Simulation summary

compound & symmetry & case & lab value & functional & remark & result \\
\hline
Ba$_{3}$SrCu$_{4}$Sb$_{4}$ & #12 & - & - & SevenNet-l3i5 (machine-learned potential) & - & formation energy -0.71 eV per atom \\
CsAuO2 & Cmcm & - & - & MACE-MPA-0 (machine-learned potential) & - & atomic volume 26.7 A^3/atom \\
CsBiSeTe & #160 & - & - & PET-MAD-S 1.6 (machine-learned potential) & - & atomic volume 37.8 A^3/atom \\
PbSn$_{3}$Se$_{4}$ & #65 & - & - & GGA-PBEsol & without LO-TO splitting & maximum zone-center phonon frequency (no LO-TO splitting) 147 cm-1 \\
Al3NPAs & Imm2 & at 2.5 GPa & - & r2SCAN0 & - & calculated band gap 2.20 eV \\
Ta$_{4}$Nb$_{2}$MoW$_{5}$ & #107 & - & - & GGA-PBEsol & - & atomic volume 16.5 A^3/atom \\
VFe2 & Immm & - & - & r²SCAN & doubtful & ρ 7.329 g cm⁻³; average nearest-neighbor distance 2.518 Å; unit cell dimension a 2.941 Å; b lattice parameter 2.943 Å; c lattice constant 8.516 Å; mean distance d$_{avg}$ of the 12 nearest atoms from the Fe site 2.642 Å \\
CuZnBi & Cmcm & - & - & HISS+SOC & - & calculated band gap 0.00 eV \\
In$_{3}$GaAs$_{4}$ & #25 & - & In3GaAs4 (alloy, F-43m): band gap = 0.57 eV (13 K, photoluminescence) & HISS+SOC & - & calculated band gap 0.69 eV \\
Ti$_{2}$SiC & #123 & under uniaxial strain of +0.5% in the [100] direction & - & MS1 & - & average DOS within approximately ±0.2 eV of the Fermi level 0.149 states/eV per atom; strain energy 0.236 meV per atom; uniaxial stress σ (positive in tension) 1.229 GPa \\
In2GaAlAs3P & Cm & +2% biaxial strain in the (001) plane, other dimensions held & - & r²SCAN & - & strain energy 9.498 meV per atom; average in-plane stress (tensile positive) 2.931 GPa \\
Mn$_{3}$ZnC & #221 & ε$_{biax}$ = +2.4% in the (110) plane & unstrained Mn3ZnC (cubic, Pm-3m): ordered moment = 1.6 μB (for Mn, ferromagnetic cubic phase, between 233 K and 380 K) & BLYP & - & average DOS within approximately ±0.2 eV of the Fermi level 0.724 states/eV per atom; spin polarisation near the Fermi level -44.28 %; maximum site-projected spin moment 2.606 μB \\
BaSr$_{3}$S$_{4}$ & #123 & - & - & DFT-LDA & - & second-order elastic constant C$_{13}$ 18.68 GPa; second-order elastic constant C$_{33}$ 131.1 GPa; second-order elastic constant C$_{44}$ 23.69 GPa; Poisson's ratio from the Hill-averaged bulk and shear moduli 0.250; speed of sound (longitudinal, polycrystalline) 5.007 km s⁻¹; v$_{t}$ (polycrystal) 2.891 km s⁻¹ \\
AgSiSb & R3m & - & - & r2SCAN+D4 & - & atomic volume 28.1 A^3/atom \\
MnRu$_{2}$Sn & #166 & - & MnRu2Sn (Fm-3m): ordered moment = 3.4 μB (for Mn, 15 K, neutron powder diffraction) & r²SCAN & - & average DOS within approximately ±0.4 eV of the Fermi level 0.590 states/eV per atom; highest zone-center phonon frequency of the computed cell 229.8 cm-1; maximum site-projected spin moment 3.703 μB \\
Mo4Pt3Rh & Cmm2 & - & - & PET-OMat-S (machine-learned potential) & without LO-TO splitting & maximum zone-center phonon frequency (no LO-TO splitting) 228 cm-1 \\
ferroelectric LiTaO$_{3}$ & - & under uniaxial strain of -1.5% in the [0001] direction & - & MS1 & - & strain energy 1.966 meV per atom; uniaxial stress σ (positive in tension) -3.637 GPa \\
SrMgAu2Si2 & P-3m1 & - & - & GGA-PBEsol & - & average DOS within approximately ±0.2 eV of the Fermi level 0.350 states/eV per atom; arithmetic mean of the Voigt and Reuss shear moduli 40.79 GPa; E$_{Hill}$ 104.7 GPa; second-order elastic constant C$_{11}$ 177.7 GPa; second-order elastic constant C$_{12}$ 67.91 GPa; second-order elastic constant C$_{13}$ 49.34 GPa \\
TiRhCu & #15 & ε$_{biax}$ = +1.5% in the (010) plane & - & r²SCAN & - & average DOS within approximately ±0.2 eV of the Fermi level 0.468 states/eV per atom; strain energy 6.502 meV per atom; average in-plane stress (tensile positive) 4.851 GPa \\
LiZrRhSn & F-43m & - & - & PET-MAD-S 1.6 (machine-learned potential) & - & bulk elastic modulus 119 GPa \\
Cu2CdSnSe3Te & Cm & -0.5% biaxial strain in the (010) plane & - & BEEF-vdW & without LO-TO splitting & maximum zone-center phonon frequency (no LO-TO splitting) 204 cm-1 \\
PtS & P42/mmc & at 3 GPa & PtS (P42/mmc) at ambient pressure: volume = 18.36 Å³/atom (diffraction) & r²SCAN & - & atomic volume 18.3 A^3/atom \\
HPbSeCl & #12 & - & - & rVV10 & - & calculated band gap 1.60 eV \\
Ga$_{3}$BN$_{3}$As & #156 & - & - & r²SCAN & - & formation energy -0.18 eV per atom \\